First-principles data

Sr2GeO4 (strontium orthogermanate) [P21/m], pressurized to 6 GPa by r2SCANh => calculated minimum direct band gap 5.618 eV
Ga3Zn3Te2SeI3 [P31m] by ωB97X => calculated band gap 6.01 eV
LaHSe2 [P21/m] by SevenNet-0 (machine-learned potential) (remark: doubtful: the cell is unstable against strain in DFT) => G_Hill 10.32 GPa, E_Hill 27.34 GPa, Voigt-Reuss-Hill Poisson ratio ν_VRH 0.325, longitudinal sound velocity v_l (polycrystalline) 2.834 km/s, polycrystalline shear wave velocity 1.444 km/s, Debye characteristic temperature from elastic data 164.8 K
GaCsSbH [P3m1] by TASK => electron effective mass m* 0.09 m0
NbYGe [P4/nmm] by vdW-DF3-opt2 => V/N 20.8 Å3/atom
In3Ir2Ta3 [P-62m] by PBEsol => calculated band gap 0.00 eV
chalcopyrite MgGeSb2 by N12 => formation energy 0.03 eV/atom
Zn5S3Te2 [C2], +3% uniaxial strain along [010] by r2SCAN (remark: without LO-TO splitting) => ω_max(Γ) 306 cm^-1
AlCu3NbTi [Amm2] by HSE06 => formation energy -0.02 eV/atom
RuCu3 [Pmmm], on the lattice of RuIr3 by r2SCAN => calculated band gap 0.00 eV
SnHfO4 [Cmmm], pressurized to 9 GPa by r2SCAN => cell parameter a 6.667 angstrom, lattice parameter b 6.720 angstrom, c-axis lattice parameter 3.172 angstrom, density 8.441 g/cc, mean nearest-neighbour distance 2.040 angstrom, min. Sn–1NN distance 2.030 angstrom
Y2BaSe3 [P-3m1] by HSE06 => calculated band gap 0.00 eV
In2LiPtTi2 [P-6m2] by rSCAN => V/N 17.4 Å3/atom
tetragonal strontium titanium trioxide by PBEsol0 => calculated minimum direct band gap 4.074 eV; vs lab value: band gap = 3.26 eV (perovskite, single crystal, 3 K, optical absorption)
SrCaMgTeO6 [Cm] by r2SCAN+D3(BJ)-ATM => mean clamped-ion dielectric constant 3.459, long-wavelength index of refraction (isotropic average) 1.860
Pb2BaO3 [Imma] by PBEsol (remark: doubtful) => electron effective mass m* 0.65 m0
KNbO3 (potassium metaniobate) [Amm2], biaxial ε_∥ = +0.8%, (010) plane by MS-B86bl => V/N 13.8 Å3/atom; vs lab value: unstrained KNbO3 (Amm2): volume = 12.94 Å³/atom (diffraction)
Pd2MoTa [Cmmm] by PET-OMAD-S (machine-learned potential) => V/N 15.2 Å3/atom
Zn2MgO3 [P-3m1] by HSE06 => V/N 9.6 Å3/atom
NiPtCuAl [Pmmm], on the lattice of AgPtCuAl by OFR2 => magnetic moment per atom 0.00 μ_B/atom
Pb3MgSeTe3 [Amm2] by PET-OMAD-S (machine-learned potential) => wavenumber of the lowest-lying optical phonon at the Brillouin zone centre (negative if imaginary) 23.65 cm^-1
ordered In0.5Ga0.5Sb [P-4m2], shear strain of +1.8% between the [110] and [001] directions by HSE06 => calculated minimum direct band gap 0.342 eV; vs lab value: unstrained In0.5Ga0.5Sb (alloy, F-43m): band gap = 0.43 eV
La4Lu2O9 [P-3m1] by MACE-MPA-0 (machine-learned potential) => second-order elastic constant C11 178.4 GPa, second-order elastic constant C12 142.7 GPa, second-order elastic constant C13 79.59 GPa, second-order elastic constant C33 143.8 GPa, second-order elastic constant C44 57.09 GPa
Ta2NbAu [P4/mmm] by HSE06 => calculated band gap 0.00 eV